Simulation summary

ZrNbCGe (P-3m1), neutral germanium-on-niobium antisite defect, 32-atom host supercell, chemical potentials taken from the elemental phases by SCAN (remark: doubtful: it includes the strain energy of another functional's geometry) => defect formation enthalpy ΔH$_{f}$ 4.51 eV
Ir$_{4}$Zn$_{5}$, slab cut parallel to the (110) plane, ~11 Å thick ({100} of the parent cubic lattice) by hybrid DFT (HSE06) => work function 5.03 eV
Pt$_{2}$CuAl$_{3}$ (P-4m2), lead atom occupying an aluminum lattice site (next to 4 Pt), on 1 of 12 sublattice sites by DFT (r2SCAN) => density of states N(E) averaged over approximately E$_{F}$ ± 0.4 eV 0.377 states/eV per atom
HfFeB$_{4}$ (Cmmm), (110) surface plane, 11.1-Å-thick slab by DFT (r2SCAN) => specific surface energy 3.35 J/m2
Cs₃RbK₂Bi₂ (P3m1), substitutional Ba impurity at the Rb site, site fraction 1/4 by hybrid DFT (HSE06) => calculated widest gap in the density of states around E$_{F}$ 0.282 eV, calculated energy separation between the highest filled and lowest empty states 0.000 eV
Zr$_{4}$InTe$_{8}$ (R-3m), neutral indium-on-tellurium antisite defect (3-fold site), 26-atom host supercell, chemical potentials taken from the elemental phases by PET-OMAD-S (machine-learned potential) => defect formation enthalpy ΔH$_{f}$ 2.49 eV
Ga$_{2}$AlB$_{2}$As$_{5}$ (Cm), (010) surface plane, 3.7-Å-thick slab by DFT-PBEsol => ionization potential (IP) 5.46 eV
Y$_{3}$CuZn$_{2}$ (P4/mmm) by HSEsol => calculated band gap 0.00 eV
silver zinc phosphate (I-4) by r2SCAN+rVV10 => calculated smallest valence-to-conduction band gap at the same k-point 2.755 eV
orthorhombic copper metagermanate, 2D sheet, 1 ML by HSE12 (remark: not the ground state) => calculated band gap 4.34 eV; vs expt.: bulk CuGeO3 (Pmma): optical gap 3.5 eV (roughly, at an unstated temperature, from the absorption edge)
Fe$_{7}$GaAl$_{4}$ (P-3m1), (10-10) surface plane, 10.5-Å-thick slab by PET-OMat-S (machine-learned potential) => specific surface energy 2.10 J/m2
δ-Pd2Al3 (P-3m1), Cu substituting for Pd, 1 in 18 by hybrid DFT (HSE06) (remark: doubtful: it includes the strain energy of another functional's geometry) => substitution energy 1.65 eV